Computed values

| formula | symmetry | system | experiment | method | volume [Å³/atom] |
|---|---|---|---|---|---|
| ClO3RuSr2 | No. 129 | - | - | r2SCAN+rVV10 | 15.8 |
| KS2Ti | No. 166 | - | - | r2SCAN+rVV10 | 20.7 |
| thorium monotelluride | No. 187 | - | ThTe (Pm-3m): volume 27.96 Å³/atom (diffraction) | r²SCAN | 31.9 |
| Bi2IInSe4 | No. 12 | - | - | HSEsol | 28.9 |
| calcium gallate | No. 11 | - | CaGa2O4 (P21/c): volume 13.29 Å³/atom (diffraction) | r2SCAN+rVV10 | 11.6 |
| antiperovskite CuNNi3 | - | - | - | r²SCAN | 10.1 |
| CoCs3O5 | No. 71 | - | - | r2SCAN+U | 23.7 |
| Co3O8Ti2 | No. 44 | - | - | r2SCAN+rVV10 | 10.4 |
| BeLi4N2 | No. 166 | - | - | PBE | 9.4 |
| tin disulfide | No. 122 | NM calculation | - | PBE | 30.9 |
| CaCo3O12V4 | No. 148 | - | - | r2SCAN+U | 9.9 |
| HfMoSb4 | No. 8 | - | - | PBE | 23.4 |
| Br4CoCu | No. 112 | - | - | r2SCAN+rVV10 | 27.6 |
| LiTlO2 | I41/amd | - | - | HSE06 | 11.9 |
| GaTiZr | No. 129 | - | - | r²SCAN | 18.7 |
| MgNa2Sn | No. 194 | - | volume 27.85 Å³/atom (293 K, diffraction) | PBE | 28.2 |
| PbS | Pm-3m | - | PbS (Fm-3m): volume 26.15 Å³/atom (diffraction) | r2SCAN+rVV10 | 23.6 |
| CrMgN2 | No. 194 | - | - | r²SCAN | 8.7 |
| tantalum nitride | No. 12 | NM calculation | TaN (P6/mmm): volume 11.31 Å³/atom (diffraction) | r²SCAN | 11.9 |
| Co2O6Rh | No. 162 | - | - | r²SCAN | 10.7 |
| La4O4S3 | Amm2 | - | - | HSE06 | 19.9 |
| molybdenum diboride | No. 194 | NM calculation | MoB2 (P6/mmm): volume 8.27 Å³/atom (diffraction) | r²SCAN | 9.5 |
| uranyl chloride | No. 139 | - | UO2Cl2 (Pnma): volume 20.99 Å³/atom (diffraction) | r2SCAN+rVV10 | 24.2 |
| CeF4K | No. 141 | - | - | r2SCAN+U | 16.7 |
| K4ScCr2F12 | I41 | - | - | r2SCAN+U | 15.0 |
| F11Fe2Tl7 | No. 6 | - | - | PBEsol | 17.9 |
| N4Sr3W | No. 114 | - | - | PBE | 17.7 |
| ferroelectric lithium tantalate | - | - | volume 10.57 Å³/atom (293 K, diffraction) | PBE | 10.8 |
| CrAl | Cmmm | no spin | - | r²SCAN | 12.8 |
| EuGa2H8 | No. 82 | - | - | r²SCAN | 12.7 |
| magnesium metastannate | No. 161 | - | - | r2SCANh | 11.0 |
| LiOH·H2O | No. 8 | - | LiH3O2 (C2/m): volume 7.59 Å³/atom (diffraction) | r2SCAN+D4 | 8.3 |